Computed values

formula, space group, case, functional, remark, result, expt.
tetragonal Tb13Cr3Ge2Te12, P4mm, -, DFT (r2SCAN), -, crystal density 7.94 g/cm3; energy above the convex hull of competing phases 140 meV atom⁻¹; electronic density of states at the Fermi level N(EF) 0.46 per eV per atom, -
orthorhombic CaPtGa2O5, Pmmm, -, DFT (r2SCAN), -, max. atomic moment 0.12 Bohr magnetons; net magnetization 0.02 T; abs(P(EF)) 53 %; energy of the lowest non-ferromagnetic order relative to the ferromagnetic state 5 meV per magnetic atom, -
orthorhombic Li4Be3O5, Imm2, -, DFT (r2SCAN), -, total magnetic moment per atom 0.00 μ_B/atom, -
monoclinic HfGeF8, C2/c, -, "PET-MAD, harmonic, on a structure that the potential relaxed and DFT didn't", -, "minimum optical mode frequency at Γ from a machine-learning force field (MLFF, imaginary modes negative) -38 cm⁻¹; highest Γ-point phonon frequency without LO-TO splitting (machine-learning potential) 764 cm⁻¹; minimum phonon frequency over cell-doubling q-points with a machine-learned interatomic potential (negative values denote imaginary frequencies) -30 cm⁻¹; most negative phonon frequency (MLIP, 0 if no imaginary modes) -38 cm⁻¹; highest phonon frequency from a machine-learned interatomic potential 778 cm⁻¹", -
tetragonal Co2TaGe, I4/mmm, -, DFT (r2SCAN), -, total magnetic moment per atom 0.00 μ_B/atom, -
tetragonal FeSnSe3, I-4m2, -, r2SCAN+rVV10, -, volume per atom 23.7 Å3/atom, -
cubic beryllium telluride, F-43m, -, "diffusion Monte Carlo on cohesion (with LDA's fixed nodes, against r2SCAN+rVV10)", -, ΔE_coh (DMC − DFT) -0.27 eV per atom, -
monoclinic Mg2MnSnO6, C2/m, -, r2SCAN+U+rVV10, -, total magnetic moment per atom 0.00 μ_B/atom, -
rhombohedral MnCr2VTe6, R-3, (0001) face, DFT (r2SCAN), -, work function φ 4.20 eV, -
Zn3CrN3, P63/mmc, -, "the learned potential PET-OMATPES, at its own relaxed structure and not DFT's", -, "V0 (MLIP-relaxed structure) 10.86 Å3/atom; E_f (MLIP energies, MLIP-relaxed geometries) -0.175 eV per atom; MLIP energy above competing phases (MLIP-relaxed structures) 119 meV atom⁻¹", -
orthorhombic YNiO(BO3), Pnma, -, r2SCAN+U, -, crystal density 4.72 g/cm3; energy above the convex hull of competing phases 113 meV atom⁻¹, -
triclinic MnAlBO5, P-1, -, r2SCAN+U, -, crystal density 4.27 g/cm3; energy above the convex hull of competing phases 78 meV atom⁻¹, -
FePS3, C2/m, -, r2SCAN+rVV10, -, bulk elastic modulus 37 GPa, "bulk modulus 61.1 GPa (low-pressure layered honeycomb phase, monoclinic, synchrotron powder XRD)"
YCo2Cu3, Cmmm, -, DFT-PBEsol, -, volume per atom 13.7 Å3/atom, -
Ti3Pt5, Ibam, -, DFT (r2SCAN), -, volume per atom 15.4 Å3/atom, volume 15.21 Å³/atom (diffraction)
W3Pb, C2/m, -, DFT (r2SCAN), -, E_f 0.07 eV per atom, -
orthorhombic calcium scandium oxide, Pnma, -, the RPA on formation and cohesion (on r2SCAN's orbitals), -, formation energy in the random phase approximation -3.71 eV per atom; RPA atomization energy per atom 6.46 eV per atom, -
alpha-vanadia, -, -, r2SCAN+rVV10, -, bulk elastic modulus 79 GPa, bulk modulus 50 GPa
trigonal SrGaSn5, P3m1, -, DFT (r2SCAN), -, volume per atom 32.4 Å3/atom, -
PtSiO4, P-31m, -, DFT (r2SCAN), -, volume per atom 14.3 Å3/atom, -
orthorhombic Ge2IrO6, Pmn2_1, -, DFT (r2SCAN), -, crystal density 8.16 g/cm3; energy above the convex hull of competing phases 51 meV atom⁻¹; atomisation energy per atom 5.02 eV per atom; electronic density of states at the Fermi level N(EF) 0.10 per eV per atom, -
rhombohedral Nb4S5, R3m, reaction: anode_Li, "the RPA on a reaction (on r2SCAN's orbitals, with some energies from r2SCAN+rVV10)", from its rivals, average potential for lithium uptake down to 0.05 V in the random phase approximation 1.23 V, -
monoclinic BiCu(CO3)2, P2_1/c, -, r2SCAN+rVV10, -, crystal density 5.24 g/cm3; energy above the convex hull of competing phases 46 meV atom⁻¹; atomisation energy per atom 5.19 eV per atom, -
monoclinic Ag3RhHfO5, C2/m, no spin, DFT (r2SCAN), -, volume per atom 14.2 Å3/atom, -
tetragonal TiMnH, P4/nmm, "element: Mn, hole: whole", "r2SCAN, with a whole hole", -, cross-section σ at the first manganese K-edge NEXAFS peak with a full 1s hole 0.0152 Mb, -
rhombohedral Rb7InGe8Te12, R3, no spin, r2SCAN+rVV10, -, volume per atom 35.9 Å3/atom, -
rhombohedral LaRhB, R3m, -, DFT (r2SCAN), -, E_f -0.46 eV per atom, -
orthorhombic gallium(II) oxide, Pnma, -, r2SCAN+rVV10, -, total magnetic moment per atom 0.00 μ_B/atom, -
monoclinic KInSn4S10, C2/m, -, r2SCAN+rVV10, -, elastic shear modulus 19 GPa; Young's modulus 48 GPa, -
tetragonal NiSi2Sb, P4/nmm, -, r2SCAN+rVV10, -, total magnetic moment per atom 0.00 μ_B/atom, -
monoclinic MgNiZrO4, P2/c, -, r2SCAN+U, -, E_f -2.76 eV per atom, -
tetragonal LaCoGe, P4/nmm, -, DFT (r2SCAN), -, bulk elastic modulus 62 GPa, -